formula	space group	case	experiment	functional	volume [Å3/atom]
YCoBN	No. 129	-	-	MACE-MPA-0 (machine-learned potential)	11.2
W2InGaO8	Imm2	at 1.5 GPa	-	r2SCAN meta-GGA	11.2
tantalum chromium carbide (TaCrC)	No. 156	-	-	AM05	11.6
rutile germanium dioxide	No. 136	-1% [001] uniaxial strain	unstrained GeO2 (P42/mnm): volume = 9.20 Å³/atom (diffraction)	AM05	9.4
Ti-Co-Al compound TiCoAl₂	No. 123	-	-	mBEEF	14.1
CoPtCu10	C2/m	at 1.5 GPa	-	EAM (force field)	11.5
In₂Ga₂P₃As	No. 160	-	-	DFT (PBEsol)	23.4
ordered Cd₀.₂₅Zn₀.₇₅Se	No. 160	at a pressure of 3 GPa	-	Stillinger-Weber (force field)	22.9
ScCo2Zr	Fm-3m	-	-	r2SCAN meta-GGA	16.0
V-Pd compound VPd₂	No. 63	-	VPd2 (Immm): volume = 14.18 Å³/atom (diffraction)	DFT (PBEsol)	14.0
Ni-Cu compound NiCu₃	No. 65	-	-	r²SCAN+rVV10	11.0
ordered Sn₀.₂Si₀.₄Ge₀.₄	No. 8	at a pressure of 1.5 GPa	-	HSE06 hybrid DFT	23.3